{"compound": "SnNbS2Se2", "space_group": "P3m1", "method": "r²SCAN+rVV10", "remark": "doubtful: it includes the strain energy of another functional's geometry", "heat of formation [eV/atom]": -0.75}
{"compound": "CaTiO3 (calcium titanium trioxide)", "space_group": "Amm2", "method": "r2SCAN meta-GGA", "average volume per atom [Å3/atom]": 11.6, "measured": "CaTiO3 (Pnma): volume = 11.17 Å³/atom (diffraction)"}
{"compound": "HfReS2Se2", "system": "sheet, on the lattice of MoReS2Se2", "method": "WC", "DOS near EF (about ±0.2 eV) [states/eV per atom]": 0.500}
{"compound": "Mn2HgSn", "space_group": "Pmmm", "method": "GGA-PBE", "remark": "not the ground state", "lowest optical phonon frequency at Γ (imaginary shown as negative) [cm-1]": 53.42}
{"compound": "Ga3Te2Se", "system": "free-standing 2D crystal", "method": "DFT-LDA", "remark": "doubtful", "CBM depth below vacuum [eV]": 3.77}
{"compound": "CoAl", "space_group": "R-3m", "system": "no spin", "method": "DFT-LDA", "remark": "doubtful: it includes the strain energy of another functional's geometry", "ΔE vs. the FM-initialized calculation [meV per Co atom]": -10.62}
{"compound": "ordered Sn0.5Ge0.5O2", "space_group": "Cmmm", "system": "under uniaxial strain of +1.5% in the [010] direction, other dimensions fixed", "method": "rigid-ion Morse (force field)", "lowest optical phonon frequency at Γ (imaginary shown as negative) [cm-1]": 155.7}
{"compound": "CdAl4As4S", "space_group": "R3m", "method": "PET-OMat-S (machine-learned potential)", "elastic stiffness coefficient c44 [GPa]": 30.04, "Voigt-Reuss-Hill Poisson ratio ν_VRH": 0.269, "polycrystalline longitudinal elastic wave velocity vl [km s⁻¹]": 5.353, "aggregate shear-wave velocity VS [km s⁻¹]": 3.008, "elastic Debye temperature θD [K]": 345.6}
{"compound": "TiVSi4", "space_group": "F222", "method": "r2SCAN meta-GGA", "DOS near EF (about ±0.2 eV) [states/eV per atom]": 0.303}
{"compound": "C14 HfFe2", "method": "r2SCAN meta-GGA", "calculated Eg [eV]": 0.00}
{"compound": "ordered W0.25Mo0.75O3", "system": "free-standing 2D crystal", "method": "GGA-PBE", "hole effective mass mh* harmonically averaged over directions [mₑ]": 1.208}
{"compound": "CdBe4STe4", "space_group": "Imm2", "method": "GGA-PBE", "crystallographic density Dx [g/cm^3]": 4.959, "nearest-neighbor distance averaged over all atoms [Å]": 2.358, "a-axis length [Å]": 4.035, "b-axis lattice constant [Å]": 19.93, "unit cell dimension c [Å]": 5.755, "mean distance d_avg of the 4 nearest atoms from the Be site [Å]": 2.425}
{"compound": "anatase TiO2", "space_group": "I41/amd", "method": "r2SCAN meta-GGA", "hole effective mass mh* harmonically averaged over directions [mₑ]": 1.462, "measured": "hole mass = 0.8 m_e (anatase)"}
{"compound": "cubic calcium ruthenium trioxide", "space_group": "Pm-3m", "method": "PW91", "remark": "not the ground state", "magnetic moment per atom [μB/atom]": 0.39}
{"compound": "GeSiCSn", "space_group": "Cm", "system": "(001) in-plane biaxial strain of +0.75%", "method": "GGA-PBEsol", "DOS near EF (about ±0.2 eV) [states/eV per atom]": 0.304}
{"compound": "ordered GeS0.5Se0.5", "system": "free-standing 2D crystal", "method": "HSE06 hybrid DFT", "CBM depth below vacuum [eV]": 3.12}
{"compound": "WMoO5", "space_group": "Amm2", "system": "+1.2% biaxial strain in the (001) plane", "method": "GGA-PBEsol", "DOS near EF (about ±0.2 eV) [states/eV per atom]": 0.345, "E_strained − E_unstrained [meV per atom]": 5.822, "mean biaxial stress (tension positive) [GPa]": 6.046}
{"compound": "Sn5CdO6", "space_group": "Pmm2", "system": "(001) in-plane biaxial strain of -1%", "method": "PBE+D3(BJ)", "a-axis length [Å]": 3.817, "b-axis lattice constant [Å]": 11.29, "unit cell dimension c [Å]": 4.693, "crystallographic density Dx [g/cm^3]": 6.586, "nearest-neighbor distance averaged over all atoms [Å]": 2.184, "shortest bond length from Cd to its first coordination sphere [Å]": 2.249}
{"compound": "ordered RuGe0.5Si0.5", "space_group": "P21", "system": "uniaxial strain ∥ [010]: -1.6%", "method": "mBJ", "remark": "doubtful: the gap is so narrow that the bands may be crossed or inverted", "calculated lowest direct band-gap energy E_dir [eV]": 0.311, "measured": "unstrained RuGe0.5Si0.5 (alloy, P213): band gap = 0.2 eV (electrical transport)"}
{"compound": "GaBNP", "space_group": "P-6m2", "method": "PET-OMat-S+D3(BJ) (machine-learned potential)", "remark": "without LO-TO splitting", "highest-frequency Γ mode without LO–TO splitting [cm-1]": 972}
{"compound": "Al4C2Ge", "space_group": "R3m", "system": "external pressure of 2 GPa", "method": "PET-OMat-S (machine-learned potential)", "average volume per atom [Å3/atom]": 14.2}
{"compound": "perovskite caesium cadmium fluoride", "system": "[001]–[110] shear strain: +3.6%", "method": "HSE06@PBE", "calculated Eg [eV]": 5.21}
{"compound": "NbSnS4", "system": "sheet", "method": "rSCAN", "DOS near EF (about ±0.2 eV) [states/eV per atom]": 0.377}
{"compound": "CeMg", "space_group": "Pm-3m", "system": "uniaxial strain ∥ [001]: +1.6%", "method": "PET-OMat-S (machine-learned potential)", "lowest optical phonon frequency at Γ (imaginary shown as negative) [cm-1]": 215.2}
{"compound": "LaYNb2O8", "space_group": "C2", "system": "+4.5% biaxial strain in the (010) plane", "method": "HSE06@PBE", "calculated Eg [eV]": 5.42}
{"compound": "FeNi5", "space_group": "P-3m1", "system": "external pressure of 4 GPa", "method": "GGA-PBE", "volumetric strain [%]": -1.954}
{"compound": "SnSiGeO6", "space_group": "P2", "method": "GGA-PBE", "crystallographic density Dx [g/cm^3]": 3.297, "nearest-neighbor distance averaged over all atoms [Å]": 1.702, "a-axis length [Å]": 5.397, "b-axis lattice constant [Å]": 6.036, "unit cell dimension c [Å]": 5.537, "conventional unit-cell parameter β [deg]": 118.3}
{"compound": "δ-tungsten mononitride", "space_group": "P-6m2", "system": "(0001) in-plane biaxial strain of +1.6%", "method": "r2SCAN meta-GGA", "calculated Eg [eV]": 0.00}
{"compound": "ordered In0.5Ga0.5Te", "space_group": "P63mc", "method": "DFT-LDA", "heat of formation [eV/atom]": -0.28}
{"compound": "Pb5C4Ge", "space_group": "P3m1", "system": "at 2 GPa", "method": "r2SCAN meta-GGA", "volumetric strain [%]": -2.511}
{"compound": "TaNbC", "space_group": "P3m1", "method": "SevenNet-l3i5 (machine-learned potential)", "G_Hill [GPa]": 89.33, "Hill-averaged Young's modulus [GPa]": 237.9, "elastic stiffness coefficient c11 [GPa]": 352.4, "elastic stiffness coefficient c12 [GPa]": 146.5, "elastic stiffness coefficient c13 [GPa]": 176.1, "elastic stiffness coefficient c33 [GPa]": 437.7}
{"compound": "ordered MoS0.5Se1.5", "system": "free-standing 2D crystal", "method": "PBE0@PBE", "remark": "doubtful", "valence band maximum below the vacuum level [eV]": 6.16}